DFT results

As3Ge2Li [Cc], (010) surface plane | r²SCAN+rVV10 | surface energy γ 0.81 J m⁻²
211 MAX phase AlCTa2, (0001) surface plane | the study of adsorption in BEEF-vdW (on RPBE's structures) | BEEF-vdW ensemble uncertainty in the H adsorption energy 0.08 eV
Ge4IrLa2Pd3 [P-4m2] | r2SCAN meta-GGA | elastic shear modulus 38 GPa | modulus of elasticity 104 GPa
BaPt [P63/mmc] | r2SCAN meta-GGA | ΔEf -0.90 eV atom⁻¹
Ag2CdGeSe4 [I-4] | the study of doping limits (r²SCAN, against HSE06's band edges) | Fermi-level limit for hole doping, measured upward from the top of the valence band 0.34 eV | depth of the n-type pinning level below the bottom of the conduction band 0.01 eV | higher of the two doping limits, each measured into the gap from its band edge 0.34 eV
zinc-blende GaP [F-43m] | r2SCAN meta-GGA | ΔEf -0.53 eV atom⁻¹; vs measured: formation enthalpy -24.8 kcal/mol (sphalerite, 298 K, from cell with red phosphorus, emf)
AgAuO2 [P21/c] | HSE06 hybrid DFT | computed minimum vertical gap between the valence and conduction bands 2.21 eV | computed Eg (with SOC) 1.91 eV | mass density 9.47 g/cm3 | energy above the convex hull of competing phases -16 meV atom⁻¹
N4TaTi4 [I4/m] | r2SCAN meta-GGA | elongation of the equilibrium crystal habit 1 | equilibrium crystal shape (ECS) flatness 1.081 | Wulff area fraction of the main facet family 65 % | weighted surface energy γ̄ (Wulff shape) 1.74 J m⁻² | 5 nm particle formation energy -1.531 eV atom⁻¹ | equilibrium morphology sphericity 0.81
As2GeMg [I-42d] | DD-r²SCANH with spin-orbit coupling | computed bandgap 1.60 eV
Cu16InB15Se32 [I-4], (110) surface | r2SCAN meta-GGA | surface energy γ 0.27 J m⁻²
O5TaV [P4/n] | r2SCAN meta-GGA | V/N 13.0 Å³/atom; vs measured: O5TaV (Pnma): volume 16.19 Å³/atom (diffraction)
orthorhombic GeS [Pnma] | HSE06 hybrid DFT | computed minimum vertical gap between the valence and conduction bands 1.71 eV | computed Eg (with SOC) 1.71 eV; vs measured: smallest direct gap 1.6 eV (single crystal, room-temperature absorption), band gap 1.59 eV (single crystal, room-temperature absorption)